crystal & space group & theory & remark & result & experiment \\
\hline
Sc4O & P2/m & r2SCAN meta-GGA & - & incompressibility 80 GPa & - \\
tetragonal CuMg2InSe4 & I-42m & the study of doping limits (r2SCAN, against HSE06's band edges) & - & p-type Fermi level limit above E_v 0.66 eV; n-type doping limit below the CBM 0.20 eV; lower of the n-type and p-type doping limits 0.20 eV & - \\
hexagonal dicobalt germanide(10-13) surface & P63/mmc & r2SCAN meta-GGA & perhaps lowered by a distortion & surface energy γ 1.5 J/m^2 & - \\
orthorhombic NbV2C & Cmcm & r2SCAN meta-GGA & - & particle elongation (Gibbs–Wulff construction) 1.01; equilibrium crystal shape (ECS) flatness 1.11; area fraction of the dominant facet family in the Wulff shape 18 %; surface energy weighted by Wulff facet area fractions 3.028 J/m^2; formation energy E_f of 5 nm NPs -0.144 eV per atom; Wulff crystal sphericity 0.97 & - \\
trigonal ZnAl2 & P-3m1 & r2SCAN meta-GGA & - & current spin polarization (I_maj − I_min)/(I_maj + I_min) 0.00 %; lowest Drude plasma frequency in any crystal direction 10.83 eV; largest plasma energy ħω_p along any direction 11.57 eV; ρλ product 6.1 10⁻¹⁶ Ω m²; ρ_0λ along the optimal transport axis 5.8 10⁻¹⁶ Ω m²; worst-axis ρλ product 6.3 10⁻¹⁶ Ω m² & - \\
trigonal K4Zr5O12 & P-3m1 & HSE06 hybrid DFT & - & atomic volume 15 Å^3/atom & volume 14.58 Å³/atom (diffraction) \\
orthorhombic Fe4Zn & Fmmm & r2SCAN meta-GGA & - & atomic volume 12 Å^3/atom & - \\
orthorhombic Tl2Cu2GeSe4 & Fmm2 & r2SCAN+rVV10 & - & atomic volume 23 Å^3/atom & - \\